First-principles data

Calculations on MnPt3Ni4 intermetallic (P4/mmm, No. 123) (under biaxial strain of +0.5% in the (001) plane) with GGA-PBEsol (remark: not the ground state) yield an a of 2.698 Å, a c lattice constant of 13.80 Å, a density ρ of 14.46 g/cm3, an average nearest-neighbour interatomic distance of 2.550 Å, a smallest first-neighbour distance of platinum of 2.595 Å and a first-shell Pt bond distance (max.) of 2.698 Å.

Calculations on C8H2Br4O4 (C2/m) with vdW-DF-cx yield a calculated VBM–CBM gap of 3.09 eV.

Calculations on V5MoC4 (P4/m) with SevenNet-l3i5 (machine-learned potential) yield an atomic volume of 9.6 Å3/atom.

With GFN1-xTB (tight binding), we obtain for cubic Si3N4 (+1.6% uniaxial strain parallel to [110]) an electron effective mass of 0.99 m₀. Experiment gives Si3N4 (amorphous) an electron mass of 0.5 m_e (film, approximate value).

With r²SCAN+D3(BJ), we obtain for C18H10S4 (P-1, No. 2) an atomic volume of 11.8 Å3/atom.

Calculations on Rh3Ir5 intermetallic (I-4m2, No. 119) (at the lattice parameters of Rh3Pt5) with BEEF-vdW yield an electronic DOS in a window of about ±0.2 eV centered on the Fermi energy of 1.274 states/eV per atom.

Calculations on indium arsenide (InAs) (Pa-3, No. 205) with LDA yield an atomic volume of 25.1 Å3/atom. In the lab, InAs (F-43m) shows a volume of 27.79 Å³/atom (diffraction).

Calculations on sinoite (Si2N2O) (+1.2% [100]/[001] shear strain) with M08-HX yield a calculated VBM–CBM gap of 8.27 eV.

Calculations on Ba2AlSnP (P21/m) with GGA-PBEsol yield a formation enthalpy of -0.76 eV/atom.

With AM05, we obtain for Mg3ZnO4 (Pmmm) (+2% biaxial strain in the (100) plane) an atomic volume of 9.8 Å3/atom.

Calculations on ScGe3S6H3 (R3m) with r²SCAN (remark: doubtful) yield a directionally averaged hole effective mass (harmonic mean) of 1.853 m₀.

Calculations on Cu2Sn2Te3 (P21/c) with GGA-PBEsol yield a formation enthalpy of -0.08 eV/atom.

With HSE06, we obtain for AgLaCaSSe2 (Cmcm, No. 63) a calculated VBM–CBM gap of 2.14 eV.

Calculations on hafnium vanadium oxide (HfV3O6) (R-3, No. 148) (under biaxial strain of -2.4% in the (0001) plane) with r²SCAN yield a ΔE vs. the undeformed cell of 12.85 meV per atom and a mean in-plane stress σ_∥ (positive = tensile) of -7.013 GPa.

Calculations on InSCl (R3m, No. 160) with PET-MAD-S 1.6+D3(BJ) (machine-learned potential) yield an atomic volume of 27.6 Å3/atom.

Calculations on Cd5Mg2STe6 (Cm, No. 8) with GGA-PBEsol yield a formation enthalpy of -0.54 eV/atom.

With r²SCAN, we obtain for titanium lead carbide (TiPbC2) (P3m1, No. 156) (remark: doubtful: it includes the strain energy of another functional's geometry) a formation enthalpy of 0.54 eV/atom.

Calculations on V2ZrCo3 intermetallic (P4/mmm, No. 123) with MACE-MPA-0 (machine-learned potential) (remark: without LO-TO splitting) yield an ω_max(Γ) of 213 cm^-1.

Calculations on Al2ScBP4 (Imm2, No. 44) with r²SCAN yield an atomic volume of 19.2 Å3/atom.

With GGA-PBEsol, we obtain for InB3N3P (Amm2, No. 38) (under an applied pressure of 6 GPa) a first-shell In bond distance (max.) of 2.184 Å and a (V − V_0)/V_0 of -12.87 %.

With r²SCAN, we obtain for tantalum niobium oxide (TaNbO5) (Pm, No. 6) (under biaxial strain of +0.8% in the (001) plane) a first-shell Ta bond distance (max.) of 2.163 Å and a (001) out-of-plane strain of -0.524 %.

Calculations on Hf2FeCo6 intermetallic (C2/m, No. 12) (under biaxial strain of +3% in the (010) plane) with r²SCAN yield an electronic DOS in a window of about ±0.2 eV centered on the Fermi energy of 0.904 states/eV per atom, an electron spin polarization in an energy window around E_F of -50.22 % and a largest local spin magnetic moment μ_spin of 2.561 μ_B.

Calculations on PtPd2NiGe4 (Pm) (+3% uniaxial strain along [001]) with r²SCAN yield a first-shell Ge bond distance (max.) of 2.866 Å and a mean ε_trans of -0.978 %.

Calculations on CoAgCu2 (P2/m) with optB86b-vdW yield a net magnetization of 0.34 μ_B/atom.